Experimentally, Si (Fd-3m) has a volume of 20.02 Å³/atom (298 K, diffraction). DFT-r2SCAN predicts that diamond cubic Si in Fd-3m has a volume of 20.1 Å³/atom.

DFT (LDA) predicts that BaCaPt3O8 in R3m has a volume of 13.9 Å³/atom.

DFT-PBE gives NbMoCN in P63mc a volume of 10.7 Å³/atom.

MACE-MPA-0 (machine-learned potential) gives Hf2SnSiO8 in I-4m2 a volume of 12.3 Å³/atom.